| formula | symmetry | case | functional | remark | calculated bandgap [eV] | experiment |
|---|---|---|---|---|---|---|
| FeSi-type RuSi | P213 | - | HSE | doubtful: the step to a band edge, which was taken from another method's bands, may not hold here | 0.6 | band gap = 0.26 eV (electrical transport) |
| Al8P7As | Cm | +2% biaxial strain parallel to (010) | HSE06@PBE | - | 1.0 | - |
| Si5C3 | P-43m | - | PBE+SOC | - | 0.0 | - |
| Sc2TlP3 | P-6m2 | - | MS2 | - | 0.0 | - |
| Ga4Sb3P | P-43m | in the In4Sb3P lattice | DFT-LDA | - | 0.0 | - |
| InPO4 | P3121 | +4.5% shear strain between [1-100] and [11-20] | GGA-PBEsol | - | 3.1 | unstrained InPO4 (orthorhombic, Cmcm): band gap = 4.5 eV |
| Ga2InP3 | P3m1 | -2.25% biaxial strain in the (0001) plane, other dimensions held | optB88-vdW | - | 1.0 | - |
| NaLiTaNbO6 | R3 | - | r²SCAN | - | 3.6 | - |
| GaP (gallium phosphide) | - | - | GLLB-SC | - | 2.5 | band gap = 2.26 eV (zinc blende, indirect) |
| SnPbSSe | - | 2D sheet | AM05 | doubtful: the k-points may have missed a band edge, or a crossing of bands | 0.9 | - |
| Sc2H3P3O9 | P63/m | +3.6% biaxial strain in the (0001) plane, other dimensions held | HSE03 | - | 6.2 | - |
| AuBiH4 | Cmmm | at 4 GPa | optB88-vdW | doubtful: it relaxed to a cell whose proportions differ from the given one's by over 8% | 0.0 | - |
| AgSnAs | P42/mmc | - | GGA-PBEsol | - | 0.0 | - |
| In8Te2Se3S3 | P3m1 | - | HSE06@PBE | - | 0.7 | - |
| GeSi3 | P-4m2 | +3% biaxial strain parallel to (100), zero out-of-plane strain | DFT-LDA | - | 0.2 | - |
| Ga4As3P | P-43m | - | HSE | - | 1.4 | Ga4As3P (alloy, F-43m): band gap = 1.72 eV (film, photoluminescence) |